compound	space group	system	observed	theory	result
orthorhombic Al$_2$O$_3$	Pnnm	-	Al2O3 (alpha (corundum), R-3c): optical gap = 8.7 eV (optical absorption)	r2SCAN	calculated band gap 5.04 eV
orthorhombic GeClF(001) surface	Pnma	-	-	r2SCAN+D4	surface energy 0.16 J/m²
monoclinic LiAg$_3$Ni$_2$O$_6$	C2/m	temperature: 600, bands: hse06, carriers: electrons, doping: 19	-	r2SCAN's bands fitted to HSE06's (with spin-orbit coupling)	band gap of the bands used, in HSE06 with spin-orbit coupling 1.19 eV
tetragonal La$_2$Zn$_3$Ga$_5$	P$\bar{4}$m2	-	-	PBEsol	magnetic moment 0.00 μB per atom
orthorhombic BaIr$_2$B$_2$	Fddd	-	-	Meep, on r2SCAN	wire-grid extinction ratio at 248 nm 28.3 dB; wire-grid transmittance at 248 nm 44 %
famatinite-type InGa$_3$N$_4$	-	temperature: 300	In0.25Ga0.75N (alloy, P63mc): thermal conductivity = 2.8 W/(m K) (film, 608 nm, 295 K, time-domain thermoreflectance)	HSE06	lattice thermal conductivity along c at 300 K by the Boltzmann equation in HSE06 85.67 W/(m K)
cubic NbNOF$_6$(301) surface	I2$_1$3	-	-	r2SCAN+rVV10	surface energy 0.23 J/m²
tetragonal TiTa$_2$O$_6$	P4$_2$/mnm	-	-	HSE06, on the structure from r2SCAN+U	electronic permittivity 8.27